Simulation summary

Q: What does PBE+D3(BJ) give for Mo2 O11 V2 (space group R-3m) (-1% axial strain in the [0001] direction)?
A: The volume is 14.0 Å³ per atom.

Q: What does DFT-PBEsol give for Cr1 N2 W1 (space group P3m1) (ordered, space group P3m1, 6% unlike pairs)?
A: The volume is 9.0 Å³ per atom.

Task: estimate the revPBE result for Ta (space group Im-3m) (at 3 GPa).
Answer: density of states within about 0.2 eV of the Fermi level 1.345 states/eV per atom and mean Fermi velocity 5.863 10⁵ m/s

Task: estimate the DFT (r2SCAN) result for O8 Si3 Zr1 (space group Fmm2) (+1.5% (100) biaxial strain).
Answer: longest distance from Si to its first shell of neighbours 1.624 Å and strain normal to the (100) plane -1.510 %

Q: What does PET-OMat-S (machine-learned potential) give for I3 P3 Ti2 (space group Pm) (remark: doubtful: it includes the strain energy of another functional's geometry)?
A: The energy of formation is -0.45 eV per atom.

Task: estimate the DFT (r2SCAN) result for Mo1 Pt1 Si1 (space group F-43m).
Answer: density of states within about 0.2 eV of the Fermi level 1.308 states/eV per atom and mean Fermi velocity 2.372 10⁵ m/s

Q: What does DFT-PBE give for ordered InP₀.₂As₀.₄Sb₀.₄ (space group Imm2) (-1.5% (001) biaxial strain)?
A: The longest distance from Sb to its first shell of neighbours is 2.848 Å and the strain normal to the (001) plane is 1.544 %.

Task: estimate the DFT-PBE result for FeCoNi2 (space group Pmm2) (+1% uniaxial strain along [001]).
Answer: density of states within about 0.2 eV of the Fermi level 1.031 states/eV per atom, mean Fermi velocity 2.623 10⁵ m/s, spin polarisation near the Fermi level -70.43 %, largest spin moment on one atom 2.786 μB, energy relative to the unstrained cell 0.752 meV/atom and uniaxial stress, positive in tension 2.169 GPa

Q: What does DFT-PBE give for ordered In₀.₆Sc₀.₄N (space group R-3m)?
A: The hole mass (harmonic mean over directions) is 0.422 m_e.

Q: What does optB88-vdW give for Co1 Mo2 Nb1 O10 (space group P4mm)?
A: The largest spin moment on one atom is 2.710 μB.

Task: estimate the hybrid DFT (HSE06) result for ordered PbTe₀.₅S₀.₅ (space group R-3m) (+2% axial strain in the [11-20] direction).
Answer: theoretical smallest direct gap 0.913 eV

In the lab, PtTe2 (P-3m1) shows a = 4.01, c = 5.201 Å (CdI2 type) and a density of 9.8 g/cm³ (CdI2 type, single crystal, slightly Pt-deficient, trace S, hydrostatic weighing).
Task: estimate the rev-vdW-DF2 result for PtTe₂ (platinum ditelluride) (space group P-3m1).
Answer: lattice constant a 4.074 Å, lattice constant c 5.236 Å, density 9.935 g/cm³ and mean distance to the nearest neighbour 2.721 Å

Q: What does PBE+D3(BJ) give for O2 Sn1 Zn1 (space group P4mm) (remark: doubtful)?
A: The mean electron mass is 0.32 electron masses.

Q: What does r2SCAN+D3(BJ) give for Mg1 O6 Sn5 (space group P4mm) (+1.5% (001) biaxial strain)?
A: The mean electron mass is 0.37 electron masses.

Task: estimate the DFT-PBEsol result for Al1 Ru2 Ti1 (space group P4/mmm).
Answer: volume 13.7 Å³ per atom

Task: estimate the PBE+D3(BJ) result for 2H-stannic sulfide (space group P-3m1).
Answer: volume 22.5 Å³ per atom

Q: What does DFT-PBEsol give for a 2D sheet of TaS₂ (tantalum disulphide)?
A: The work function is 5.11 eV.

Q: What does MACE-MPA-0 (machine-learned potential) give for ordered Hf₀.₅Ti₀.₅Ge (space group Pmmn) (remark: doubtful)?
A: The energy of formation is -0.45 eV per atom.

Task: estimate the r2SCAN+rVV10 result for As1 Nb3 P2 (space group C2) (+2.4% (100) biaxial strain).
Answer: energy relative to the unstrained cell 20.21 meV/atom and mean in-plane stress, positive in tension 8.013 GPa

Q: What does DFT-PBEsol give for ordered Hf₀.₂₅Ti₀.₇₅O₂ (space group C2/m)?
A: The volume is 10.9 Å³ per atom.

Q: What does DFT (r2SCAN) give for Hf1 O6 Pb2 V1 (space group P4mm)?
A: The largest spin moment on one atom is 0.990 μB.

Task: estimate the DFT-PBE result for CuIn4 (space group I4/mmm) (-1.5% uniaxial strain along [100]).
Answer: lattice constant c 21.93 Å, density 7.361 g/cm³, mean distance to the nearest neighbour 3.023 Å, shortest distance from Cu to its first shell of neighbours 2.870 Å, longest distance from Cu to its first shell of neighbours 2.870 Å and mean transverse strain 0.727 %

Q: What does PW91 give for C1 Mo1 N1 Ti1 (space group R3m)?
A: The density of states within about 0.2 eV of the Fermi level is 0.393 states/eV per atom and the mean Fermi velocity is 5.148 10⁵ m/s.

When unstrained Ba1 Cu3 O4 (Cmmm) is measured, the volume is 14.97 Å³/atom (diffraction).
Q: What does DFT-PBE give for Ba1 Cu3 O4 (space group Cmmm) (+2% (001) biaxial strain)?
A: The volume is 15.8 Å³ per atom.